With DFT-r2SCAN, we obtain for layered LiTiO2 a mean atomic volume of 9.1 Å³ per atom.

With DFT-PBEsol, we obtain for ZrTa2SnC2 (R-3m) a mean atomic volume of 15.0 Å³ per atom.

With DFT-r2SCAN, we obtain for YSeS (P2_1/c) a mean atomic volume of 21.7 Å³ per atom.

With r²SCAN+rVV10, we obtain for Pd2Te3S (P2_1) a mean atomic volume of 25.0 Å³ per atom.

With DFT-r2SCAN, we obtain for Hf2W3N6 (P6_3/mcm) a mean atomic volume of 11.1 Å³ per atom.

With DFT-r2SCAN, we obtain for Ni9Au2O13 (Cm) a mean atomic volume of 10.6 Å³ per atom.

With DFT-r2SCAN, we obtain for TcSb2 (Pnnm) a mean atomic volume of 22.4 Å³ per atom.

Calculations on LiIrCuZn3 (P3m1) with DFT-r2SCAN yield a mean atomic volume of 13.1 Å³ per atom.

Calculations on FePtGa2 (P2_1) with DFT-r2SCAN yield a mean atomic volume of 14.3 Å³ per atom.

Calculations on SnNb2O6 (C2/c) with DFT-r2SCAN yield a mean atomic volume of 13.0 Å³ per atom. When it is measured, the volume is 12.87 Å³/atom (diffraction).

With r²SCAN+rVV10, we obtain for Nb4P2S21 (C2) a mean atomic volume of 23.1 Å³ per atom.

With DFT-r2SCAN, we obtain for TiSi2As2SeS (Pnma) a mean atomic volume of 23.3 Å³ per atom.

Calculations on Li4TaNb3O12 (R3) with DFT-HSE06 yield a mean atomic volume of 10.5 Å³ per atom.

With DFT-r2SCAN, we obtain for Li6WN4 (P4_2/nmc) a mean atomic volume of 9.9 Å³ per atom.

Calculations on Fe2Si4O11 (P-1) with r²SCAN+U+rVV10 yield a mean atomic volume of 13.7 Å³ per atom.

Calculations on Pd7B4 (P2_1/c) with DFT-r2SCAN yield a mean atomic volume of 12.4 Å³ per atom.

Calculations on LiMoTe2Cl (R3m) with r²SCAN+rVV10 yield a mean atomic volume of 23.5 Å³ per atom.

With DFT-r2SCAN, we obtain for BaLaGaTiO6 (P2_1/m) a mean atomic volume of 12.3 Å³ per atom.

With r²SCAN+rVV10, we obtain for Zn15RhTe16 (I-43m) a mean atomic volume of 28.1 Å³ per atom.

Calculations on BiCuS2 (Pnma) with r²SCAN+rVV10 yield a mean atomic volume of 21.6 Å³ per atom. In experiments on it, the volume is 21.85 Å³/atom (diffraction).

Calculations on Sc2FeRu2Al (Cmcm) with DFT-r2SCAN yield a mean atomic volume of 16.0 Å³ per atom.

Calculations on Co13Ir2 (P-1) with DFT-r2SCAN yield a mean atomic volume of 11.5 Å³ per atom.

With DFT-r2SCAN, we obtain for NbRuSi2 (Pnnm) a mean atomic volume of 14.3 Å³ per atom.

Calculations on LiCdAlP2 (I2_12_12_1) with DFT-r2SCAN yield a mean atomic volume of 19.4 Å³ per atom.